At the PBEsol level, CaMgAu2Ga [I-4m2, No. 119] shows a stiffness matrix element C33 of 119.6 GPa, a stiffness matrix element C44 of 23.51 GPa, an intraband plasma frequency ω_p (isotropic average) of 5.887 eV, a Drude ħω_p (ab-plane component) of 5.937 eV, an intraband plasma frequency ω_p (E ∥ c) of 5.785 eV and a mean ρ_0 × λ over crystal directions of 11.28 10⁻¹⁶ Ω m². At the PET-OMat-S+D3(BJ) (machine-learned potential) level, AgHSe [Aem2, No. 39] shows a V/N of 19.6 Å3/atom. According to HSE06, CaCu2GeS4 [I222, No. 23] has a ΔH_f of -0.88 eV/atom. According to MS-PBEl, wurtzite zinc(II) sulfide [P63mc, No. 186] (uniaxially strained by +2.4% along [11-20], zero transverse strain) has an energy relative to the unstrained structure of 5.592 meV/atom and a uniaxial stress (+ tensile, − compressive) of 2.267 GPa. At the vdW-DF-C09 level, Li4AgCl5 [R3m, No. 160] shows a V/N of 21.8 Å3/atom. At the PBEsol level, TaSbV2O10 [Amm2, No. 38] shows a V/N of 15.3 Å3/atom. According to GFN1-xTB (tight binding), Ga3AlPAs3 [Pmm2, No. 25] has a V/N of 23.1 Å3/atom. At the PBE0-1/3 level, BiSbTe3 [P21/m, No. 11] (remark: doubtful: the k-mesh, or the interpolation on it, may be too coarse) shows a calculated VBM–CBM gap of 1.33 eV. According to HSE03, Zr2AgIn [Cmmm] has a V/N of 20.9 Å3/atom. In the lab, BaF2 (Fm-3m) shows a smallest direct gap of 11.0 eV (far-UV reflectance). According to r2SCANh, orthorhombic barium difluoride has a calculated min. direct gap of 8.769 eV. According to HSE06, ScGaAl2N4 [Cmmm, No. 65] (P = 8 GPa) has a calculated min. direct gap of 3.592 eV. At the PET-OMat-S+D3(BJ) (machine-learned potential) level, RbLiSe [P-6m2, No. 187] shows a K_0 of 24 GPa. According to SevenNet-0 (machine-learned potential), KLaPbF6 [P3] has a stiffness matrix element C44 of 21.40 GPa, a Poisson's ratio (Hill) of 0.298, a polycrystalline longitudinal elastic wave velocity v_l of 3.640 km s⁻¹, a speed of sound (shear waves, polycrystal) of 1.953 km s⁻¹ and a Θ_D (elastic) of 256.7 K. According to r2SCAN, LiCaN [P42/mmc] has a hole conductivity effective mass (directional harmonic mean) of 0.673 m_e. According to r2SCAN, VAu5 [P4/mmm, No. 123] (remark: not the ground state; doubtful) has a calculated VBM–CBM gap of 0.00 eV. At the PET-MAD-S 1.6 (machine-learned potential) level, K5H4F [C2/m, No. 12] (remark: without LO-TO splitting) shows an ω_max(Γ) of 757 cm-1. According to OFR2, Al2WMo [Fm-3m, No. 225] has a V/N of 14.9 Å3/atom. According to PBEsol, K2Al2Se3Te [C2, No. 5] has a V/N of 30.0 Å3/atom. At the PBEsol level, yttrium oxide bromide [P4/nmm, No. 129] shows a V/N of 20.3 Å3/atom. At the PBEsol level, Cu3GeN [Pm-3m] shows an average DOS within approximately ±0.2 eV of the Fermi level of 0.461 states/eV per atom, a Hill shear modulus of 26.52 GPa, a modulus of elasticity (Hill average) of 75.00 GPa, a stiffness matrix element C11 of 200.0 GPa, a stiffness matrix element C12 of 118.2 GPa and a stiffness matrix element C44 of 19.71 GPa. According to r2SCAN, NaLiNb2O4 [P-3m1, No. 164] (1/1 SL) has a V/N of 10.2 Å3/atom. According to EAM (force field), Co2PdPt5 [I4/mmm] has a K_0 of 279 GPa. According to r2SCAN, Cs2PbSb2 [Ibam, No. 72] has a hole conductivity effective mass (directional harmonic mean) of 0.897 m_e and a highest zone-center phonon frequency of the computed cell of 147.7 cm-1. According to r2SCAN, YLuZnIn [I-4m2, No. 119] has an average DOS within approximately ±0.4 eV of the Fermi level of 0.584 states/eV per atom, a highest zone-center phonon frequency of the computed cell of 184.8 cm-1 and an energy relative to the composition-weighted average of Y2ZnIn and Lu2ZnIn in their Fm-3m forms of 3.683 meV/atom. At the r2SCAN+SOC level, Au2CdGeS3Se [Cm, No. 8] (remark: doubtful: it includes the strain energy of another functional's geometry) shows a ΔH_f of -0.28 eV/atom. According to vdW-DF-cx, YRuSi [P4/nmm, No. 129] (using the YFeSi cell parameters) has an average DOS within approximately ±0.2 eV of the Fermi level of 0.761 states/eV per atom. According to PET-OMat-S (machine-learned potential), In7P2As3Sb2 [R3m, No. 160] (-0.75% strain applied along the [1-100] axis) has a lowest zone-center optical phonon frequency (negative if imaginary) of 21.45 cm-1. At the LDA level, Pb3Sn2S4Se [R3m] (-1.6% biaxial strain in the (0001) plane) shows a V/N of 24.0 Å3/atom. At the PBEsol level, Ta2GeP [Pc, No. 7] shows a speed of sound (shear waves, polycrystal) of 2.852 km s⁻¹ and a Θ_D (elastic) of 372.9 K. At the PBEsol level, Sc4TiO8 [C2/m] (+1.5% biaxial strain in the (010) plane) shows a V/N of 12.3 Å3/atom. At the PBEsol+DMFT level, YRuIrSi2 [I-4m2] shows a calculated VBM–CBM gap of 0.00 eV. At the LAK level, AgIn2 [Fm-3m, No. 225] shows a ΔH_f of -0.02 eV/atom.